Calculated properties

orthorhombic PtNiGe2 in Pmc21, -0.8% (001) biaxial strain; PBE; mean atomic volume 15.2 Å³ per atom
hexagonal diamond Si; modified Tersoff (force field); mean atomic volume 20.0 Å³ per atom [measured: Si (Fd-3m): volume = 20.02 Å³/atom (298 K, diffraction)]
monoclinic PdNi3Ge2Si2 in Pm; rev-vdW-DF2; theoretical electronic band gap 0.00 eV
tetragonal Na2Mn2AsP in P4mm; r2SCAN (remark: not the ground state); DOS within ~0.2 eV of EF 0.513 states/eV per atom; spin polarization P close to the Fermi level -25.88 %; max. atomic spin moment ms 2.373 μ_B
rhombohedral Al3Ga2P4As in R3m; PBE+D3(BJ); conduction-band effective mass 0.36 m_0
D019 V3Sn, at p = 2 GPa; r2SCAN; lattice constant a 5.593 Å; unit cell dimension c 4.489 Å; D_calc 7.415 g cm⁻³; average nearest-neighbor distance 2.594 Å; shortest Sn–neighbor distance in the first coordination shell 2.801 Å; distance from Sn to its farthest first-shell neighbor 2.859 Å [measured: V3Sn (P63/mmc) at ambient pressure: a = 5.694, c = 4.555 Å (diffraction)]
orthorhombic Ti4CN3 in Pmmm, +3% (001) biaxial strain; MACE-MPA-0 (machine-learned potential); mean atomic volume 10.1 Å³ per atom
cubic Ni2AgSn in Fm-3m; PBE; mean atomic volume 14.8 Å³ per atom
orthorhombic Y3MnO6 in Cmc21; r2SCAN; max. atomic spin moment ms 3.650 μ_B
trigonal ZrSe2 in P-3m1; PET-OMAD-S+D3(BJ) (machine-learned potential); shear modulus (VRH average) 32.20 GPa; Hill-averaged Young's modulus 77.65 GPa; second-order elastic constant C11 103.2 GPa; second-order elastic constant C12 21.49 GPa; second-order elastic constant C13 18.29 GPa; second-order elastic constant C33 77.50 GPa
tetragonal Cu2TlInSe4 in I-4, ε_[001] = -2.4%, uniaxial; PBE; energy relative to the unstrained structure 1.556 meV per atom; uniaxial stress σ (positive in tension) -0.746 GPa
rhombohedral BiFeO3; PBE; heat of formation -1.21 eV atom⁻¹
rhombohedral K2TeCl3Br3 in R3m; PBE; theoretical lowest direct bandgap 2.430 eV
DyFe4P12 in Im-3; PBE; heat of formation -0.61 eV atom⁻¹
monoclinic Ta2Nb2AsBi3 in C2; LDA; mean atomic volume 20.7 Å³ per atom
trigonal Ir2NiSi6 in P-3m1; LDA; DOS within ~0.2 eV of EF 0.239 states/eV per atom
Ba3SrTa2O9 in P-3m1, +2% biaxial strain in the (11-20) plane, other dimensions held; AM05; energy relative to the unstrained structure 8.164 meV per atom; mean in-plane stress (negative in compression) 3.884 GPa
tetragonal Th2SbN2 in I4/mmm, -2% (001) biaxial strain; r2SCAN (remark: without LO-TO splitting); highest phonon wavenumber at q = 0 (without LO–TO splitting) 583 1/cm
WMoO6 in P4212; r2SCAN; theoretical lowest direct bandgap 0.747 eV
hexagonal CaCdZn10 in P6/mmm, uniaxial strain ∥ [11-20]: +3.6%, transverse dimensions constant; r2SCAN; average nearest-neighbor distance 2.673 Å; shortest Ca–neighbor distance in the first coordination shell 3.078 Å; distance from Ca to its farthest first-shell neighbor 3.466 Å
cubic SrMg in Pm-3m, at p = 2 GPa; PBE; lattice constant a 4.066 Å; D_calc 2.765 g cm⁻³; average nearest-neighbor distance 3.521 Å; shortest Sr–neighbor distance in the first coordination shell 3.521 Å; distance from Sr to its farthest first-shell neighbor 3.521 Å; volume change -8.230 %
monoclinic W3VSi8 in P2/m; r2SCAN; D_calc 8.652 g cm⁻³; average nearest-neighbor distance 2.564 Å; lattice constant a 4.503 Å; lattice parameter b 4.511 Å; unit cell dimension c 7.815 Å; angle β between the conventional lattice vectors a and c 90.15 °
hexagonal LuTe in P-6m2; PBEsol; mean atomic volume 26.6 Å³ per atom [measured: LuTe (Fm-3m): volume = 26.48 Å³/atom (diffraction)]
rhombohedral Zr5Al2C3 in R-3m, +1% (0001) biaxial strain; PBEsol; DOS within ~0.2 eV of EF 0.285 states/eV per atom; energy relative to the unstrained structure 3.385 meV per atom; mean in-plane stress (negative in compression) 3.280 GPa